{"formula": "Na2PtC2", "sg": "P-3m1", "xc": "HSE06@PBE", "computed smallest direct gap [eV]": 1.066}
{"formula": "trigonal HgCdSTe (11-20) surface", "sg": "P3m1", "case": "film 6.5 angstroms in thickness", "xc": "WC", "computed smallest direct gap [eV]": 1.715}
{"formula": "monoclinic CdZnCl4", "sg": "C2/m", "case": "isolated sheet, 2-layer", "xc": "HSE06@PBE", "computed smallest direct gap [eV]": 5.214}
{"formula": "cinnabar CdTe", "sg": "P3121", "xc": "DFT-PBE", "computed smallest direct gap [eV]": 0.254, "experiment": "CdTe (sphalerite, F-43m): band gap 1.5 eV (at Γ)"}
{"formula": "trigonal MgCdS2 (11-20) surface", "sg": "P3m1", "case": "film 6.1 angstroms in thickness", "xc": "GLLB-SC", "computed smallest direct gap [eV]": 4.724}
{"formula": "B1 caesium chloride (001) surface", "case": "film 10.3 angstroms in thickness", "xc": "PBEsol+D3(BJ)", "computed smallest direct gap [eV]": 4.802, "experiment": "bulk CsCl (Pm-3m): band gap 8.3 eV"}
{"formula": "SnGe2N4", "sg": "P21/m", "case": "(010) surface, 4.8 Å film", "xc": "HSE06@PBE", "computed smallest direct gap [eV]": 0.975}
{"formula": "trigonal GaBP2", "sg": "P3m1", "xc": "DFT-PBEsol", "computed smallest direct gap [eV]": 0.999}
{"formula": "HfTiO4", "sg": "C2/m", "case": "(001) surface, 14.5 Å film", "xc": "DFT-PBEsol", "computed smallest direct gap [eV]": 3.268}
{"formula": "Pb5SSe4", "sg": "Immm", "case": "(100) surface, 8.7 Å film", "xc": "rSCAN", "computed smallest direct gap [eV]": 1.381}
{"formula": "MgZn4S5", "case": "(11-20)-oriented film, approximately 8 Å thick, indexed in the ordered unit cell, with Te on the outermost S sites", "xc": "HSE06@PBE", "computed smallest direct gap [eV]": 3.120}
{"formula": "Ga3SeS2", "sg": "C2/m", "case": "sheet, 3 layers", "xc": "RPBE+D4", "computed smallest direct gap [eV]": 1.809}
{"formula": "InAs (indium monoarsenide)", "case": "(110)-oriented film, t ≈ 9 Å, outermost As atoms replaced with N", "xc": "HSE06@PBE", "remark": "doubtful: the gap is so narrow that the bands may be crossed or inverted", "computed smallest direct gap [eV]": 0.086}
{"formula": "vacancy-ordered double perovskite cesium hexachlorotellurate(IV)", "xc": "optB88-vdW", "computed smallest direct gap [eV]": 2.826}
{"formula": "monoclinic Hf3S4Se2", "sg": "C2/m", "case": "isolated sheet, 2-layer", "xc": "HSE06@PBE", "computed smallest direct gap [eV]": 1.819}
{"formula": "orthorhombic germanium(II) sulfide", "sg": "Pnma", "case": "isolated sheet, 3-layer", "xc": "rev-vdW-DF2", "computed smallest direct gap [eV]": 1.321, "experiment": "bulk GeS (Pnma): smallest direct gap 1.6 eV (single crystal, room-temperature absorption)"}
{"formula": "rhombohedral Zn5SeTe4 (11-20) surface", "sg": "R3m", "case": "film 4.2 angstroms in thickness", "xc": "DFT-r2SCAN", "computed smallest direct gap [eV]": 2.873}
{"formula": "orthorhombic Na2ZnGeO4", "sg": "C222_1", "xc": "PBEsol+D3", "computed smallest direct gap [eV]": 2.754}
{"formula": "trigonal Ba2CaF6 (11-20) surface", "sg": "P-3m1", "case": "film 6.3 angstroms in thickness", "xc": "WC", "remark": "doubtful", "computed smallest direct gap [eV]": 6.333}
{"formula": "rhombohedral Ga2Al2SbAs3 (11-20) surface", "sg": "R3m", "case": "film 4.1 angstroms in thickness", "xc": "DFT-PBE", "computed smallest direct gap [eV]": 1.700}
{"formula": "alpha-NaFeO2-type potassium bismuth disulfide", "xc": "r²SCAN+rVV10", "computed smallest direct gap [eV]": 2.091, "experiment": "KBiS2 (alloy, Fm-3m): band gap 1.23 eV (diffuse reflectance)"}
{"formula": "metacinnabar (mercury(II) sulfide)", "case": "(110) surface, film 6.2 angstroms in thickness", "xc": "DFT-HSE06", "computed smallest direct gap [eV]": 1.762, "experiment": "HgS (F-43m): optical gap 0.54 eV (film, absorption edge from transmission and reflection)"}
{"formula": "wurtzite gallium monoarsenide (10-10) surface", "case": "film 10.4 angstroms in thickness", "xc": "DFT (LDA)", "computed smallest direct gap [eV]": 0.887, "experiment": "bulk GaAs (F-43m): band gap 1.43 eV (bulk)"}
{"formula": "monoclinic gallium sesquioxide (100) surface", "case": "film 18.2 angstroms in thickness", "xc": "HSE06@PBE", "computed smallest direct gap [eV]": 3.684, "experiment": "bulk Ga2O3 (β, C2/m): smallest direct gap 4.9 eV (ARPES)"}
{"formula": "rhombohedral InGaO3", "sg": "R-3", "xc": "DFT (LDA)", "computed smallest direct gap [eV]": 1.770, "experiment": "InGaO3 (β-Ga2O3 type, C2/m): band gap 3.3 eV (approximate)"}
{"formula": "gamma-GaSe", "sg": "R3m", "xc": "r²SCAN+D3(BJ)", "computed smallest direct gap [eV]": 1.439, "experiment": "band gap 2.1 eV (Photoluminescence)"}
{"formula": "trigonal CdZn3O4", "sg": "P3m1", "xc": "HSE06@PBE", "computed smallest direct gap [eV]": 1.676, "experiment": "CdZn3O4 (alloy, P63mc): band gap 2.46 eV (film, near-band-edge luminescence)"}
{"formula": "trigonal Cd2Hg2SeTe3 (11-20) surface", "sg": "P3m1", "case": "film 6.8 angstroms in thickness", "xc": "AM05", "computed smallest direct gap [eV]": 1.650}
{"formula": "orthorhombic NaBiS2 (sodium bismuth disulfide)", "sg": "Fdd2", "case": "(010) surface, film 8.7 angstroms in thickness", "xc": "HSE06@PBE", "computed smallest direct gap [eV]": 1.319, "experiment": "NaBiS2 (alloy, Fm-3m): band gap 1.4 eV (nanostructure, optical absorption)"}
{"formula": "rhombohedral Ga2NAs (11-20) surface", "sg": "R3m", "case": "film 5.4 angstroms in thickness", "xc": "DFT (LDA)", "computed smallest direct gap [eV]": 0.494}
{"formula": "orthorhombic Ga2BAsSb2 (100) surface", "sg": "Imm2", "case": "film 7.9 angstroms in thickness", "xc": "DFT-PBEsol", "remark": "doubtful: the gap is so narrow that the bands may be crossed or inverted", "computed smallest direct gap [eV]": 0.050}
{"formula": "orthorhombic Cd3SSeTe (100) surface", "sg": "Imm2", "case": "film 6.6 angstroms in thickness", "xc": "PBEsol+D3(BJ)", "computed smallest direct gap [eV]": 1.239}